Task: estimate the HSE12 result for Sr2Ir2AlSi [P4mm] (-4.5% biaxial strain in the (001) plane).
Answer: calculated band gap 0.00 eV

Q: What does M06-SX give for monoclinic Ba2BiSbO6 (uniaxial strain ε = +3% along [100])?
A: The calculated smallest direct gap is 4.330 eV.

Q: What does HSE06 give for monoclinic strontium metavanadate (SrV2O6) [No. 12]?
A: The calculated smallest direct gap is 4.152 eV.

Task: estimate the HSE06 result for monoclinic Ti2Zr2N3 [No. 12] (remark: doubtful: it includes the strain energy of another functional's geometry).
Answer: formation energy -1.61 eV per atom

Experimentally, ScPt2Sn (Fm-3m) has a volume of 17.28 Å³/atom (diffraction).
Q: What does r2SCAN+D3(BJ)-ATM give for hexagonal ScPt2Sn [No. 194]?
A: The volume is 18.5 Å³ per atom.

Q: What does r2SCAN+D3(BJ) give for AlSe [R3m]?
A: The volume is 24.9 Å³ per atom.

Task: estimate the PET-OMat-S (machine-learned potential) result for Pb4CdTe5 [I4/m].
Answer: lowest optical phonon at the zone centre (negative if imaginary) -44.98 cm⁻¹

Task: estimate the r²SCAN result for rhombohedral Al7As6Sb [No. 160].
Answer: hole mass (harmonic mean over directions) 0.303 m_e

Q: What does r2SCANh give for orthorhombic PbHg3S2Te2 [No. 38]?
A: The calculated smallest direct gap is 1.248 eV.

Q: What does HSE06 give for B1 zirconium nitride (ε_biax = -1.6% in the (111) plane)?
A: The lowest optical phonon at the zone centre (negative if imaginary) is 520.4 cm⁻¹.

Q: What does HSE06 give for orthorhombic Na4Br3Cl [No. 38] (remark: doubtful: the cell and its end members may not have kept one structure)?
A: The energy of mixing from NaBr and NaCl in the P42/mnm structure is 2.164 meV/atom.

Task: estimate the TPSS result for rhombohedral Ga4BNP4 [No. 160].
Answer: calculated band gap 0.00 eV